Simulation summary

Within PBE, LaRu2P2 in I4/mmm is found to have a near-Fermi-level density of states (DOS, window half-width ≈ 0.2 eV) of 0.529 states/eV per atom.

CoNiSi4 in R-3m was studied in PBEsol, where its near-Fermi-level density of states (DOS, window half-width ≈ 0.2 eV) equals 0.180 states/eV per atom.

Within PBE, rock-salt YAs in Fm-3m is found to have a near-Fermi-level density of states (DOS, window half-width ≈ 0.2 eV) of 0.111 states/eV per atom, a ħω_p (directional average) of 2.271 eV and a ⟨ρλ⟩ (orientational average) of 65.47 10⁻¹⁶ Ω m².

Within PBE, dibarium nitride in R-3m (external pressure of 2 GPa) is found to have a near-Fermi-level density of states (DOS, window half-width ≈ 0.2 eV) of 0.660 states/eV per atom and an avg. Fermi velocity v_F of 2.815 10⁵ m/s.

Within AM05, Ni2B in I4/mcm is found to have a near-Fermi-level density of states (DOS, window half-width ≈ 0.2 eV) of 0.604 states/eV per atom.

Ti3CN2 in I4/mmm was studied in r²SCAN, where its near-Fermi-level density of states (DOS, window half-width ≈ 0.2 eV) equals 0.343 states/eV per atom, its ħω_p (directional average) equals 6.197 eV, its basal-plane Drude plasma energy ħω_p equals 6.761 eV, its intraband plasma frequency ω_p (E ∥ c) equals 4.879 eV, its ⟨ρλ⟩ (orientational average) equals 8.538 10⁻¹⁶ Ω m² and its in-plane ρλ product equals 7.310 10⁻¹⁶ Ω m².

Within LDA, scandium monoselenide in Fm-3m (lattice fixed to that of YSe) is found to have a near-Fermi-level density of states (DOS, window half-width ≈ 0.2 eV) of 0.719 states/eV per atom and an avg. Fermi velocity v_F of 5.799 10⁵ m/s.

Within PBE, TaSiAs in P4/nmm is found to have a near-Fermi-level density of states (DOS, window half-width ≈ 0.2 eV) of 0.262 states/eV per atom.

Within r²SCAN, SbAl in I41/amd is found to have a near-Fermi-level density of states (DOS, window half-width ≈ 0.2 eV) of 0.478 states/eV per atom and an avg. Fermi velocity v_F of 11.46 10⁵ m/s.

CdCuP in P63/mmc was studied in PBE, where its near-Fermi-level density of states (DOS, window half-width ≈ 0.2 eV) equals 0.277 states/eV per atom.

AlB2-type titanium diboride in P6/mmm ((0001) biaxial strain, ε = -3%) was studied in r²SCAN, where its near-Fermi-level density of states (DOS, window half-width ≈ 0.2 eV) equals 0.114 states/eV per atom, its ħω_p (directional average) equals 4.063 eV, its basal-plane Drude plasma energy ħω_p equals 4.097 eV, its intraband plasma frequency ω_p (E ∥ c) equals 3.995 eV, its ⟨ρλ⟩ (orientational average) equals 21.38 10⁻¹⁶ Ω m² and its in-plane ρλ product equals 20.61 10⁻¹⁶ Ω m².

Li2MgPb in Fm-3m was studied in PBEsol, where its near-Fermi-level density of states (DOS, window half-width ≈ 0.2 eV) equals 0.248 states/eV per atom, its avg. Fermi velocity v_F equals 8.529 10⁵ m/s, its G_H equals 20.05 GPa, its VRH Young's modulus equals 49.84 GPa, its stiffness matrix element C11 equals 40.93 GPa and its stiffness matrix element C12 equals 27.96 GPa.

TiP-type zirconium monoarsenide (+2% biaxial strain in (0001), no Poisson relaxation) was studied in PBEsol, where its near-Fermi-level density of states (DOS, window half-width ≈ 0.2 eV) equals 0.332 states/eV per atom, its E_strained − E_unstrained equals 13.13 meV per atom and its direction-averaged in-plane stress σ_ip (positive for tension) equals 5.033 GPa.

Within PBEsol, B2 AuZn in Pm-3m is found to have a near-Fermi-level density of states (DOS, window half-width ≈ 0.2 eV) of 0.238 states/eV per atom, an avg. Fermi velocity v_F of 14.52 10⁵ m/s, a ħω_p (directional average) of 9.466 eV and a ⟨ρλ⟩ (orientational average) of 8.184 10⁻¹⁶ Ω m².

Within LAK, RuWN in P4/nmm (lattice fixed to that of ZrWN) is found to have a near-Fermi-level density of states (DOS, window half-width ≈ 0.2 eV) of 0.908 states/eV per atom.

CuNiAl2 in Fm-3m was studied in PBEsol, where its near-Fermi-level density of states (DOS, window half-width ≈ 0.2 eV) equals 0.226 states/eV per atom, its avg. Fermi velocity v_F equals 10.37 10⁵ m/s, its G_H equals 66.93 GPa, its VRH Young's modulus equals 175.3 GPa, its stiffness matrix element C11 equals 191.8 GPa and its stiffness matrix element C12 equals 134.7 GPa.

body-centered tetragonal indium ((001) biaxial strain, ε = +1%) was studied in PBEsol, where its near-Fermi-level density of states (DOS, window half-width ≈ 0.2 eV) equals 0.453 states/eV per atom, its avg. Fermi velocity v_F equals 15.01 10⁵ m/s, its ħω_p (directional average) equals 10.59 eV, its basal-plane Drude plasma energy ħω_p equals 10.72 eV, its intraband plasma frequency ω_p (E ∥ c) equals 10.31 eV and its ⟨ρλ⟩ (orientational average) equals 7.082 10⁻¹⁶ Ω m². In experiments on unstrained In (I4/mmm), the plasma energy is 10.9 eV (unrestricted Drude plus two-Lorentz fit).

Within revPBE, alpha-titanium in P63/mmc (+3% biaxial strain in (0001), no Poisson relaxation) is found to have a near-Fermi-level density of states (DOS, window half-width ≈ 0.2 eV) of 1.101 states/eV per atom and an avg. Fermi velocity v_F of 2.714 10⁵ m/s.

Within r²SCAN, GaAu in P4/nmm is found to have a near-Fermi-level density of states (DOS, window half-width ≈ 0.2 eV) of 0.283 states/eV per atom, a ħω_p (directional average) of 6.855 eV, a basal-plane Drude plasma energy ħω_p of 6.873 eV, an intraband plasma frequency ω_p (E ∥ c) of 6.820 eV, a ⟨ρλ⟩ (orientational average) of 11.88 10⁻¹⁶ Ω m² and an in-plane ρλ product of 11.87 10⁻¹⁶ Ω m².

B32 LiZn was studied in PBE+D3(BJ), where its near-Fermi-level density of states (DOS, window half-width ≈ 0.2 eV) equals 0.297 states/eV per atom and its avg. Fermi velocity v_F equals 10.36 10⁵ m/s.

alpha-calcium was studied in optB88-vdW, where its near-Fermi-level density of states (DOS, window half-width ≈ 0.2 eV) equals 1.231 states/eV per atom, its avg. Fermi velocity v_F equals 3.334 10⁵ m/s, its ħω_p (directional average) equals 3.842 eV and its ⟨ρλ⟩ (orientational average) equals 12.14 10⁻¹⁶ Ω m².

Ta3AlC in Pm-3m was studied in rev-vdW-DF2, where its near-Fermi-level density of states (DOS, window half-width ≈ 0.2 eV) equals 1.362 states/eV per atom, its G_H equals 7.09 GPa, its VRH Young's modulus equals 21.04 GPa, its stiffness matrix element C11 equals 227.8 GPa, its stiffness matrix element C12 equals 206.1 GPa and its stiffness matrix element C44 equals 5.29 GPa.

Within PBEsol, TiTaVAl5 in P4/mmm is found to have a near-Fermi-level density of states (DOS, window half-width ≈ 0.2 eV) of 0.445 states/eV per atom, a G_H of 81.50 GPa, a VRH Young's modulus of 202.6 GPa, a stiffness matrix element C11 of 197.2 GPa, a stiffness matrix element C12 of 134.1 GPa and a stiffness matrix element C13 of 73.11 GPa.

lanthanum arsenide in Fm-3m (lattice fixed to that of LaP) was studied in PBEsol (remark: doubtful), where its near-Fermi-level density of states (DOS, window half-width ≈ 0.2 eV) equals 0.129 states/eV per atom.

Within PBEsol, Rh in Fm-3m is found to have a near-Fermi-level density of states (DOS, window half-width ≈ 0.2 eV) of 1.271 states/eV per atom, an avg. Fermi velocity v_F of 6.199 10⁵ m/s, a G_H of 175.1 GPa, a VRH Young's modulus of 439.0 GPa, a stiffness matrix element C11 of 471.3 GPa and a stiffness matrix element C12 of 210.0 GPa. Experiment gives it a shear modulus of 154.2 GPa, a Young's modulus of 379 GPa (293 K, low reliability), a C11 of 413 GPa (single crystal) and a C12 of 193.5 GPa (single crystal, 300 K).

W3Mo2 in I4/mmm was studied in PBE, where its near-Fermi-level density of states (DOS, window half-width ≈ 0.2 eV) equals 0.504 states/eV per atom.

Within RPBE, CuRhAl2 in P4/mmm is found to have a near-Fermi-level density of states (DOS, window half-width ≈ 0.2 eV) of 0.384 states/eV per atom and an avg. Fermi velocity v_F of 6.684 10⁵ m/s.

Hg3Sb2 in P-3m1 was studied in PBE, where its near-Fermi-level density of states (DOS, window half-width ≈ 0.2 eV) equals 0.439 states/eV per atom.

TaVN2 in P-6m2 was studied in r2SCAN+rVV10, where its near-Fermi-level density of states (DOS, window half-width ≈ 0.2 eV) equals 0.060 states/eV per atom.

palladium(II) fluoride in P42/mnm (lattice fixed to that of ZnF2) was studied in PBE, where its near-Fermi-level density of states (DOS, window half-width ≈ 0.2 eV) equals 0.730 states/eV per atom.

MoWC2 in P-3m1 was studied in PBEsol, where its near-Fermi-level density of states (DOS, window half-width ≈ 0.2 eV) equals 0.330 states/eV per atom, its avg. Fermi velocity v_F equals 3.608 10⁵ m/s, its ħω_p (directional average) equals 4.220 eV, its basal-plane Drude plasma energy ħω_p equals 4.353 eV, its intraband plasma frequency ω_p (E ∥ c) equals 3.940 eV and its ⟨ρλ⟩ (orientational average) equals 13.60 10⁻¹⁶ Ω m².

PdSiGe in I-4m2 (lattice fixed to that of PdPtGe) was studied in PBEsol, where its near-Fermi-level density of states (DOS, window half-width ≈ 0.2 eV) equals 0.390 states/eV per atom, its avg. Fermi velocity v_F equals 6.320 10⁵ m/s, its ħω_p (directional average) equals 5.723 eV, its basal-plane Drude plasma energy ħω_p equals 5.705 eV, its intraband plasma frequency ω_p (E ∥ c) equals 5.758 eV and its ⟨ρλ⟩ (orientational average) equals 11.46 10⁻¹⁶ Ω m².